* GaAlNP (P3m1), (11-20) surface, 3.5 Å film: DFT-LDA VBM depth below vacuum 5.77 eV
* AsGa$_2$InP$_2$ (100) (Imm2, #44), thickness t = 8.1 Å: DFT (PBE) VBM depth below vacuum 5.13 eV
* GeSb2Te4, sheet: LAK (remark: doubtful) VBM depth below vacuum 4.95 eV
* zirconium oxide, (001)-cut slab, around 8 angstroms thick, outermost zirconium swapped out for germanium: DFT (PBEsol) VBM depth below vacuum 7.03 eV
* ordered Hg$_{0.5}$Zn$_{0.5}$Te (11-20) (R3m, #160), thickness t = 8.9 Å: HSE06 hybrid DFT VBM depth below vacuum 5.52 eV
* ordered Hg$_{0.6}$Zn$_{0.4}$Se$_{0.2}$Te$_{0.8}$ (11-20) (R3m, #160), thickness t = 8.8 Å: r²SCAN+D4 VBM depth below vacuum 5.29 eV
* Sn2SiGe3 (P3m1), (11-20) surface, 6.4 Å film, hydrogen-capped: WC VBM depth below vacuum 4.65 eV
* wurtzite indium(III) phosphide (10-10) (P6$_3$mc, #186), thickness t = 3.6 Å: r2SCAN meta-GGA VBM depth below vacuum 5.49 eV [experiment: InP (F-43m): ionisation energy 5.75 eV]
* As$_2$In$_3$P (100) (Imm2, #44), thickness t = 8.5 Å: DFT (PBE) VBM depth below vacuum 4.93 eV
* zirconium nitride bromide (Pmmn, #59), ultrathin sheet, 2-layer slab: DFT-LDA VBM depth below vacuum 6.32 eV
* germanium (110), H-passivated thin film, t = 4.0 Å: DFT (PBE) VBM depth below vacuum 4.90 eV
* scheelite-type yttrium arsenate (001), thickness t = 8.4 Å: vdW-DF VBM depth below vacuum 7.24 eV
* SbBr3 (C2/m), sheet, 2 layers: PBE+D3 VBM depth below vacuum 6.59 eV
* zinc-blende AlAs (F-43m), (110) surface, 4.0 Å film: r²SCAN+D3(BJ) VBM depth below vacuum 5.92 eV [experiment: AlAs (F-43m): ionisation energy 6 eV]
* wurtzite gallium antimonide (10-10) (P6$_3$mc, #186), thickness t = 11.2 Å: PBE+D3(BJ) VBM depth below vacuum 4.34 eV [experiment: GaSb (F-43m): ionisation energy 4.71 eV (photothreshold)]
* 2H-LiNbS$_2$ (11-20), thickness t = 8.4 Å: DFT (PBE) VBM depth below vacuum 4.14 eV
* hafnium germanate (100) (Cmmm, #65), thickness t = 9.8 Å: HSE06@PBE VBM depth below vacuum 8.95 eV
* α-quartz SiO2 (P3221), (0001) surface, 5.5 Å film: r2SCAN meta-GGA VBM depth below vacuum 8.63 eV [experiment: SiO2 (amorphous): ionisation energy 9.4 eV]
* rutile titania (110), thickness t = 6.4 Å: DFT-LDA VBM depth below vacuum 7.81 eV [experiment: ionisation energy 8.2 eV ((110) face)]
* CuPt-ordered Ga2AsSb (R3m), (11-20) surface, 4.2 Å film: DFT (PBE) VBM depth below vacuum 5.05 eV
* ordered GaTe$_{0.5}$Se$_{0.5}$ (R3m, #160), ultrathin sheet, 2-layer slab: PBE+D3(BJ) (remark: doubtful) VBM depth below vacuum 4.83 eV
* 1T-PtSSe, ultrathin sheet, 2-layer slab: rev-vdW-DF2 (remark: doubtful) VBM depth below vacuum 5.77 eV
* γ-indium monoselenide, ultrathin sheet, thickness 1 layer: r²SCAN+D3(BJ) VBM depth below vacuum 6.24 eV
* N$_6$Sc$_5$Y (100) (C2/m, #12), thickness t = 6.9 Å: r2SCAN meta-GGA VBM depth below vacuum 3.87 eV
* Mg2HgZn2Te5 (R3m), (11-20) surface, 6.8 Å film: RPBE VBM depth below vacuum 5.26 eV
* zinc(II) selenide (110), thickness t = 8.1 Å: DFT (PBEsol) VBM depth below vacuum 5.70 eV [experiment: ionisation energy 6.82 eV ((110) face, photothreshold)]
* ordered GaSe$_{0.875}$S$_{0.125}$, ultrathin sheet: DFT (PBEsol) VBM depth below vacuum 5.95 eV
* ordered Hf$_{0.5}$Zr$_{0.5}$SSe, ultrathin sheet: DFT (PBE) VBM depth below vacuum 5.87 eV
* β-silicon nitride (0001), thickness t = 4.4 Å: DFT-LDA VBM depth below vacuum 6.04 eV
* O'3-sodium nickelate (100), thickness t = 10.0 Å: r2SCAN meta-GGA VBM depth below vacuum 5.83 eV
* CuPt-ordered GaP$_{0.5}$As$_{0.5}$ (11-20) (R3m, #160), thickness t = 7.8 Å: DFT (PBEsol) VBM depth below vacuum 5.15 eV
* digallium pentatelluride (100) (I4/m, #87), thickness t = 11.8 Å: DFT-LDA VBM depth below vacuum 5.61 eV